DFT results

Formula, Symmetry, Case, Functional, Result, experiment
ReSSe, P-6m2, -, optB86b-vdW, density of states within about 0.2 eV of the Fermi level 1.006 states/eV per atom, -
RuIr2Co, C2/m, ε_biax = -0.8% in the (001) plane, BLYP, density of states within about 0.2 eV of the Fermi level 1.182 states/eV per atom; mean Fermi velocity 4.223 10⁵ m/s; spin polarisation near the Fermi level -3.98 %; largest spin moment on one atom 1.034 μB, -
TaS2, -, ultrathin sheet, DFT (PBEsol), density of states within about 0.2 eV of the Fermi level 0.488 states/eV per atom, -
ZrNi4Ag, F-43m, at the lattice parameters of ZrNi4Zn, DFT (PBEsol), density of states within about 0.2 eV of the Fermi level 0.626 states/eV per atom, -
alpha-WC, -, "(0001) in-plane biaxial strain of -4.5%, no out-of-plane cell relaxation", DFT-LDA, density of states within about 0.2 eV of the Fermi level 0.131 states/eV per atom, -
ordered TaAs0.5P0.5, Imm2, ε_biax = -2% in the (001) plane, DFT (r2SCAN), "density of states within about 0.2 eV of the Fermi level 0.118 states/eV per atom; energy relative to the unstrained cell 16.16 meV/atom; mean in-plane stress, positive in tension -7.889 GPa", -
NiSi, Pmmn, uniaxial [010] strain of -2.4%, DFT (PBE), "density of states within about 0.2 eV of the Fermi level 0.301 states/eV per atom; mean Fermi velocity 5.546 10⁵ m/s; energy relative to the unstrained cell 0.088 meV/atom; uniaxial stress, positive in tension -0.005 GPa", -
ordered PbGe0.5Si2.5, Cm, uniaxial [010] strain of -1%, DFT (r2SCAN), "density of states within about 0.2 eV of the Fermi level 0.067 states/eV per atom; energy relative to the unstrained cell 0.905 meV/atom; uniaxial stress, positive in tension -1.100 GPa", -
ordered W0.5Mo0.5N, P3m1, ε_biax = -4.5% in the (0001) plane, WC, density of states within about 0.2 eV of the Fermi level 0.636 states/eV per atom, -
hcp Ag, P6_3/mmc, ε_biax = -2% in the (0001) plane, DFT (r2SCAN), "density of states within about 0.2 eV of the Fermi level 0.271 states/eV per atom; mean Fermi velocity 14.10 10⁵ m/s; mean in-plane stress, positive in tension -3.710 GPa", -
cubic NbN, -, at the lattice parameters of ZrN, DFT (PBEsol), density of states within about 0.2 eV of the Fermi level 0.534 states/eV per atom; mean Fermi velocity 7.556 10⁵ m/s; shear modulus (Hill average) 98.48 GPa; Young's modulus (Hill average) 252.2 GPa; elastic constant C11 396.9 GPa; elastic constant C12 88.55 GPa, "unstrained NbN (Fm-3m): shear modulus = 165 GPa (Voigt average of elastic constants measured by neutron scattering), C11 = 608 GPa (295 K, neutron scattering), C12 = 134 GPa (295 K, neutron scattering); unstrained NbN (cubic, Fm-3m): Young's modulus = 360 GPa (298 K)"
ZrSSe, P6_3mc, at the lattice parameters of MoSSe, PBE+D3(BJ), density of states within about 0.2 eV of the Fermi level 0.740 states/eV per atom, -